DFT results

Q: What does r²SCAN0 give for benitoite-type CaKO9P3?
A: The magnetization M is 0.0 Bohr magnetons per atom.

Q: What does r²SCAN give for hexagonal CoLaN (P63/mmc)?
A: The volume is 20 A^3/atom.

Q: What does r²SCAN give for ScFe6Al6 (Immm)?
A: The density is 5.04 g cm⁻³, the energy relative to competing phases is -15 meV/atom, the crystal binding energy relative to isolated atoms is 4.46 eV atom⁻¹ and the electronic DOS g(EF) is 0.43 per eV per atom.

Task: estimate the HSE result for triclinic Hg3O4S (P-1).
Answer: calculated E_gap 2.7 eV

Task: estimate the r²SCAN result for Li2BeGe (P63/mmc).
Answer: density 2.79 g cm⁻³, energy relative to competing phases -20 meV/atom, crystal binding energy relative to isolated atoms 3.01 eV atom⁻¹ and electronic DOS g(EF) 0.08 per eV per atom

Q: What does r²SCAN+U+rVV10 give for spinel MnFe2O4 (Fd-3m)?
A: The density is 4.97 g cm⁻³ and the energy relative to competing phases is -38 meV/atom.
In experiments on it, the density is 5 g/cm³ (spinel, X-ray density).

Task: estimate the r²SCAN result for TiCuAl (Imma).
Answer: density 5.29 g cm⁻³, energy relative to competing phases -19 meV/atom, crystal binding energy relative to isolated atoms 4.45 eV atom⁻¹ and electronic DOS g(EF) 0.46 per eV per atom

Task: estimate the HSE result for double perovskite La2LiO6Ru.
Answer: volume 12 A^3/atom
Experimentally, it has a volume of 12.20 Å³/atom (diffraction).

Q: What does r²SCAN+U give for orthorhombic CsHMnO3 (Cmcm)?
A: The density is 4.61 g cm⁻³ and the energy relative to competing phases is 122 meV/atom.

Q: What does r²SCAN+U+rVV10 give for NiCl3 (P-1)?
A: The calculated smallest direct band-gap energy Eg,dir is 0.38 eV.

Q: What does r²SCAN give for tetragonal AgCsF2 (I4/mcm)?
A: The density is 5.32 g cm⁻³, the energy relative to competing phases is 36 meV/atom and the crystal binding energy relative to isolated atoms is 3.33 eV atom⁻¹.

Q: What does r²SCAN give for CsCuS2 (Cmcm) (no spin)?
A: The volume is 33 A^3/atom.